Calculated properties

With DFT-PBE, we obtain for Fe6PtPd5 (space group P4/mmm) (-2.4% uniaxial strain along [100], other dimensions held) (remark: doubtful) an energy difference ΔE with respect to the unstrained lattice of 8.804 meV atom⁻¹.
With DFT-PBEsol, we obtain for ordered MgS0.5Se0.5 (space group #166) (remark: doubtful: it includes the strain energy of another functional's geometry) an E_f of -1.4 eV/atom.
Calculations on I2O6Zn (space group #4) (-1.5% biaxial strain in the (001) plane) with PET-MAD-S 1.6 (machine-learned potential) yield an energy difference ΔE with respect to the unstrained lattice of 1.361 meV atom⁻¹ and a half-trace of the in-plane stress tensor (compression negative) of -1.021 GPa.
Calculations on body-centered cubic Ni with DFT-PBE yield a cell volume per atom of 11 Å³/atom. Experimentally, Ni (Fm-3m) has a volume of 10.94 Å³/atom (293 K, diffraction).
With HSE06@PBE, we obtain for LaO6Pb2Ta (space group #12) a theoretical energy band gap of 2.9 eV.
With DFT-r2SCAN, we obtain for N4NbTa2Ti (space group #160) (at 8 GPa) a mean density of states in a window of roughly ±0.2 eV centred on E_F of 0.406 states/eV per atom.
Calculations on SnHfSi2O8 (space group Pmmm) with vdW-DF-cx (remark: doubtful: it includes the strain energy of another functional's geometry) yield an E_f of -2.5 eV/atom.
Calculations on SbSe4V (space group #187) (-1% biaxial strain in the (0001) plane) with DFT (LDA) yield a mean density of states in a window of roughly ±0.2 eV centred on E_F of 0.477 states/eV per atom, a spin polarization P close to the Fermi level of -26.64 % and a maximum atom-resolved spin moment of 1.070 μB.
Calculations on S (space group Pm-3m) (+0.5% uniaxial strain along [111]) with DFT-PBE yield a mean density of states in a window of roughly ±0.2 eV centred on E_F of 0.469 states/eV per atom and a mean carrier speed at the Fermi energy of 14.68 10⁵ m/s.
Calculations on ordered TiSi0.5Ge0.5 (space group #12) (+2% biaxial strain in the (001) plane) with DFT-r2SCAN yield a cell volume per atom of 16 Å³/atom.
With DFT-PBE, we obtain for rock salt HfN a lattice parameter a of 4.542 Å, a theoretical density of 13.64 g/cm3 and an average distance from each atom to its closest neighbor of 2.271 Å. As measured, it has a = 4.525 Å and a density of 13840 kg/m³.
With AM05, we obtain for CN2Nb2Ta (space group #8) a mean density of states in a window of roughly ±0.2 eV centred on E_F of 0.434 states/eV per atom.